Computed values

Si2C3 (C2/m) (+1% uniaxial strain along [100]) was studied in TASK, where its effective mass of electrons equals 0.54 mₑ. Au4CdHgBr8 (Amm2) was studied in r2SCAN meta-GGA, where its E$_f$ equals -0.43 eV/atom. Ge2STe (R3m) (-1.5% biaxial strain in the (0001) plane) was studied in HSE06@PBE, where its theoretical band-gap energy equals 0.41 eV. Within PET-MAD-S 1.6 (machine-learned potential), As$_3$Cd$_3$Pb$_2$Sb$_3$Sn (Cm) is found to have a Hill-averaged shear modulus G$_H$ of 15.85 GPa, an E$_{Hill}$ of 42.27 GPa, a Poisson's ratio from the Hill-averaged bulk and shear moduli of 0.333, a longitudinal sound velocity v$_l$ (polycrystalline) of 3.186 km/s, a v$_t$ (polycrystal) of 1.594 km/s and an elastic Debye temperature θ$_D$ of 167.0 K. Within r2SCAN meta-GGA, intermetallic NdYIn$_2$Al$_4$ (P4/mmm) is found to have a theoretical band-gap energy of 0.00 eV. Within PBEsol+SOC, Ta$_2$VO$_6$ (tantalum vanadium oxide) (P4$_2$/mnm) ((001) biaxial strain, ε = +3%) (remark: not the ground state) is found to have a maximum local spin moment of 2.332 μB and a highest atom-resolved orbital moment m$_L$ in absolute value of 0.061 μB. Within MACE-MPA-0 (machine-learned potential), intermetallic VRu$_7$ (Fm$\bar{3}$m) (at the lattice parameters of VNi$_7$) is found to have a longitudinal sound velocity v$_l$ (polycrystalline) of 8.982 km/s, a v$_t$ (polycrystal) of 4.310 km/s and an elastic Debye temperature θ$_D$ of 646.0 K. Within PET-OMat-S (machine-learned potential), Al$_2$As$_3$In$_2$N (Amm2) (shear strain of +2.25% between the [100] and [001] directions) is found to have an energy relative to the unstrained structure of 1.533 meV atom⁻¹ and a shear stress component of 0.900 GPa. Within PET-MAD-S 1.6+D3(BJ) (machine-learned potential), Hf2ZrSn2Se10 (P-3m1) is found to have a Hill-averaged shear modulus G$_H$ of 20.58 GPa, an E$_{Hill}$ of 51.53 GPa, an elastic modulus C$_{11}$ of 112.0 GPa, an elastic modulus C$_{12}$ of 28.10 GPa, an elastic modulus C$_{13}$ of 11.21 GPa and an elastic modulus C$_{33}$ of 36.82 GPa. Within DFT (PBEsol), intermetallic Co$_4$Pd$_5$PtNi$_2$ (P1) (ordering with P1 symmetry, 40% of pairs unlike) is found to have a magnetization M of 0.89 μ_B/atom. Within optPBE-vdW, Mn2Co3Sn (Cmmm) is found to have an electronic DOS in a window of about ±0.2 eV centered on the Fermi energy of 0.474 states/eV per atom, a spin polarization around the Fermi energy of 93.28 % and a maximum local spin moment of 2.973 μB. CoFeBi$_2$O$_8$ (cobalt iron bismuth oxide) (Cmmm) (biaxially strained by +2.25% in the (100) plane, cell otherwise fixed) was studied in DFT (PBEsol), where its electronic DOS in a window of about ±0.4 eV centered on the Fermi energy equals 0.467 states/eV per atom, its spin polarization around the Fermi energy equals -49.06 %, its maximum local spin moment equals 2.118 μB, its energy relative to the unstrained structure equals 11.66 meV atom⁻¹ and its ⟨σ$_∥$⟩ (tension positive) equals 7.255 GPa. Within DFT (PBEsol), HfSb (hafnium antimonide) (P2$_1$3) is found to have an electronic DOS in a window of about ±0.2 eV centered on the Fermi energy of 0.367 states/eV per atom, a Hill-averaged shear modulus G$_H$ of 65.05 GPa, an E$_{Hill}$ of 165.5 GPa, an elastic modulus C$_{11}$ of 240.6 GPa, an elastic modulus C$_{12}$ of 61.61 GPa and an elastic modulus C$_{44}$ of 52.44 GPa. intermetallic W$_2$Ru$_7$Pt (P3m1) was studied in SevenNet-0 (machine-learned potential), where its E$_f$ equals 0.06 eV/atom. Within DD-PBE0, Ba$_3$Ca$_2$Nb$_4$O$_{15}$ (barium calcium niobium oxide) (P3m1) is found to have a theoretical minimum direct energy gap of 4.426 eV. Within r2SCAN meta-GGA, intermetallic Au$_2$In$_4$Pb (I4mm) is found to have an E$_f$ of -0.07 eV/atom. Within HISS, C$_{10}$H$_9$NO$_2$ (P2$_1$) (under 1 GPa) is found to have a theoretical minimum direct energy gap of 4.448 eV. Within GW (G₀W₀@r2SCAN), LiTaS3 (Pnma) (+2% biaxial strain in the (010) plane) is found to have a theoretical minimum direct energy gap of 1.814 eV. Ca$_3$Cu$_3$Ga$_6$SiSn$_2$ (C2) was studied in mBEEF, where its electronic DOS in a window of about ±0.4 eV centered on the Fermi energy equals 0.239 states/eV per atom. Within non-SCC DFTB+LJ (tight binding), C$_9$H$_5$N (P$\bar{1}$) (under 3 GPa) is found to have a theoretical minimum direct energy gap of 3.821 eV. Cl$_4$Cs$_2$I$_2$Ta (I4/mmm) was studied in HSE06 hybrid DFT, where its theoretical band-gap energy equals 0.00 eV. Within DFT (PBEsol), tetragonal CaTiO3 (I4/mcm) (-1.5% uniaxial strain along [001]) is found to have a reciprocal of the direction-averaged inverse hole effective mass of 1.960 mₑ, an energy relative to the unstrained structure of 2.732 meV atom⁻¹ and a longitudinal stress in uniaxial tension (+) or compression (−) of -5.147 GPa. Co$_2$GaHf$_2$Pt$_2$Zn (P$\bar{4}$m2) (under 4.5 GPa) was studied in PBEsol+DMFT, where its maximum dynamically screened moment of a d shell in the paramagnetic state equals 0.869 μB, its maximum instantaneous local moment of a d shell equals 1.546 μB and its quasiparticle mass enhancement factor m*/m$_b$ equals 2.608. Ag$_2$Mg$_3$P$_2$S (P4/mmm) was studied in PET-OMAD-S (machine-learned potential), where its wavenumber of the lowest-lying optical phonon at the Brillouin zone centre (negative if imaginary) equals 40.80 1/cm. GaInMgO$_6$Si (R3) was studied in DFT (PBEsol), where its effective mass of electrons equals 0.30 mₑ. Os$_5$Sn$_2$Si (osmium tin silicide) (I4/mmm) was studied in r2SCAN meta-GGA, where its electronic DOS in a window of about ±0.4 eV centered on the Fermi energy equals 0.665 states/eV per atom. Ge$_9$Sn (I$\bar{4}$) ((001) biaxial strain, ε = -0.8%) was studied in PBEsol+SOC, where its electronic DOS in a window of about ±0.2 eV centered on the Fermi energy equals 0.016 states/eV per atom. WN (Pnma) was studied in vdW-DF-cx, where its V/N equals 10.1 Å³ per atom. In experiments on WN (P-6m2), the volume is 10.23 Å³/atom (diffraction). intermetallic FeCo$_2$PtNi$_4$ (Pmmm) was studied in PBEsol+DMFT, where its theoretical band-gap energy equals 0.00 eV. Within r2SCAN+SOC, MnCrB$_4$ (manganese chromium boride) (P6/mmm) is found to have a theoretical band-gap energy of 0.00 eV. Within mTASK, copper gallium diselenide (Ibam) is found to have a reciprocal of the direction-averaged inverse hole effective mass of 0.609 mₑ. Experiment gives CuGaSe2 (I-42d) a hole mass of 1.2 m_e. Si (C2/m) (+2.4% biaxial strain in the (010) plane) was studied in HSE06 hybrid DFT, where its V/N equals 21.7 Å³ per atom. Measurements on unstrained Si (Fd-3m) find a volume of 20.02 Å³/atom (298 K, diffraction).